Computed values

According to rSCAN, hexagonal BCdMg₂N₃ in P6₃/mmc (remark: doubtful: the gap is so narrow that the bands may be crossed or inverted) has a computed smallest direct gap of 0.080 eV.

According to HSE, alpha-GeTe in R3m (-0.5% uniaxial strain along [1-100]) has a computed smallest direct gap of 1.032 eV, a strain energy of 0.155 meV per atom and a uniaxial stress (+ tensile, − compressive) of -0.355 GPa.

According to HLE17, monoclinic HfO₂ (+2% biaxial strain in the (010) plane, other dimensions held) has a computed smallest direct gap of 4.454 eV. Experiment gives unstrained HfO2 (monoclinic, P21/c) a smallest direct gap of 5.61 eV (powder, 300 K, diffuse reflectance).

At the rSCAN level, trigonal Ge₂Si₃Sn in P3m1 shows a computed smallest direct gap of 0.234 eV.

At the r²SCAN level, monoclinic Ag₂Na₂S₄Th in C2/m shows a computed smallest direct gap of 2.040 eV.

At the GGA-PBEsol level, trigonal Ce₂N₂Se in P3̄m1 (-1% biaxial strain in the (0001) plane) shows a computed smallest direct gap of 0.983 eV.

According to M08-HX, monoclinic Cl₄La₄SSe₃ in Pm (+1.2% biaxial strain in the (001) plane) has a computed smallest direct gap of 4.372 eV.

At the BLYP+U level, rhombohedral CuInO₆Sn₂ in R3 (remark: doubtful: the gap is so narrow that the bands may be crossed or inverted) shows a computed smallest direct gap of 0.159 eV.

At the RS-DDH level, monoclinic LaO₈ScTa₂ in C2 (-3% biaxial strain in the (100) plane) shows a computed smallest direct gap of 5.847 eV.

According to DFT-LDA, α-CF₄ in C2/c (at 2 GPa) has a computed smallest direct gap of 9.981 eV.

At the GW (G0W0@HSE06) level, RbNaMgO2 in C2/c (+3% biaxial strain in the (001) plane) shows a computed smallest direct gap of 5.223 eV.

According to evGW@r²SCAN, orthorhombic AlAs₃In₃Sb in Pmm2 has a computed smallest direct gap of 0.732 eV.

According to GGA-PBEsol, orthorhombic Hg₂MgSe₅Zn₂ in Imm2 has a computed smallest direct gap of 0.201 eV.

At the r²SCAN+rVV10 level, trigonal HgPbSeTe in P3m1 (on the lattice of CdHgSeTe) (remark: doubtful: the gap is so narrow that the bands may be crossed or inverted) shows a computed smallest direct gap of 0.538 eV.

At the HSE level, chalcopyrite CuInS₂ in I4̄2d (-3% biaxial strain in the (100) plane, other dimensions held) shows a computed smallest direct gap of 1.410 eV, a strain energy of 19.25 meV per atom and an average in-plane stress (σ_xx + σ_yy)/2 (tensile > 0) of -5.110 GPa. Experimentally, unstrained CuInS2 (tetragonal, I-42d) has a band gap of 1.5 eV (direct).

At the HISS+SOC level, rhombohedral Al₂As₄In₅Sb₃ in R3m (remark: doubtful: the gap is so narrow that the bands may be crossed or inverted) shows a computed smallest direct gap of 0.086 eV.

At the HSE level, wurtzite BP shows a computed smallest direct gap of 3.659 eV. In the lab, BP (F-43m) shows a smallest direct gap of 4.25 eV (film, photo- and electroreflectance).

According to DD-PBE0, orthorhombic BeN₂Si (at 10 GPa) has a computed smallest direct gap of 7.288 eV.

According to HSE, trigonal Hf₂SSe₅Zr in P3m1 (-1.5% uniaxial strain along [11-20]) has a computed smallest direct gap of 1.522 eV.

According to revM11, rhombohedral Bi₂CaO₆Sn in R3 (at 6 GPa) has a computed smallest direct gap of 9.321 eV.

According to TASK, rhombohedral GePd₂SiTi₂ in R3m has a computed smallest direct gap of 1.512 eV.

At the SCAN0 level, trigonal Bi₂CaMg₂ in P3̄m1 (-0.75% biaxial strain in the (0001) plane) shows a computed smallest direct gap of 1.852 eV.

At the GGA-PBEsol level, Ba3Y2S6 in I4/mmm shows a computed smallest direct gap of 1.602 eV.

At the HSE level, trigonal NPSe in P3₂ shows a computed smallest direct gap of 2.877 eV and a directional harmonic mean hole mass ⟨1/m_h*⟩⁻¹ of 0.841 mₑ.

According to B3LYP, rhombohedral AsCaCdCl in R3̄m (on the lattice of CaZnAsCl) has a computed smallest direct gap of 2.510 eV.

At the DD-RSH-CAM level, Ga2SiS in I-42d (+2% uniaxial strain along [100]) shows a computed smallest direct gap of 2.153 eV.

According to RS-DDH, tetragonal F₂Pb in P4₂/mnm has a computed smallest direct gap of 6.331 eV. In the lab, F2Pb (Fm-3m) shows a band gap of 5.84 eV (298 K, reflectance).

At the rVV10 level, monoclinic MgO₃Sn in P2₁/m (+3% biaxial strain in the (001) plane) shows a computed smallest direct gap of 1.480 eV.

At the PBE0 level, tetragonal Al₄As₂GaSb₃ in I4̄m2 shows a computed smallest direct gap of 2.259 eV.

According to HSE, monoclinic F₈OW₂ in C2/m (+3.6% biaxial strain in the (001) plane, other dimensions held) has a computed smallest direct gap of 1.203 eV.

According to HSE12, InGaPSb in Pmm2 (+2% biaxial strain in the (100) plane) has a computed smallest direct gap of 0.249 eV.

According to r²SCAN+D3(BJ), orthorhombic tridymite (O₂Si) in C222₁ (at 3 GPa) has a computed smallest direct gap of 6.583 eV. Experimentally, O2Si (P42/mnm) at ambient pressure has an optical gap of 8.75 eV (single crystal, 290 K, optical absorption threshold).